Calculations on orthorhombic Be₃CdSe₂Te₂ in Fmm2 with DD-r2SCANH yield a computed bandgap of 2.73 eV. Calculations on orthorhombic Au₂HfZr in Pmmm with HISS yield a computed bandgap of 0.00 eV. With HSE06 hybrid DFT, we obtain for trigonal AlAsInP in P3m1 a computed bandgap of 1.72 eV. Calculations on rhombohedral AlGaN₂ in R3̄m (pressure: 9 GPa) with HSE06 hybrid DFT yield a computed bandgap of 3.69 eV. With vdW-DF-cx, we obtain for cubic H₆IrPbRb in F4̄3m a computed bandgap of 2.18 eV. Calculations on MnP-type nickel monosilicide in Pnma ((100) plane strained biaxially by +1%) with PBEsol+DMFT yield a computed bandgap of 0.00 eV. Experiment gives unstrained NiSi (Pnma) a band gap of 0 eV (a metal, no gap). Calculations on trigonal Cl₆CsMoNa in P312 ((0001) plane strained biaxially by -2.4%) with DFT-LDA yield a computed bandgap of 0.00 eV. With GGA-PBEsol, we obtain for rhombohedral K₂O₈PbSSe in R3m (remark: doubtful: two programs disagree under PBEsol) a computed bandgap of 3.68 eV.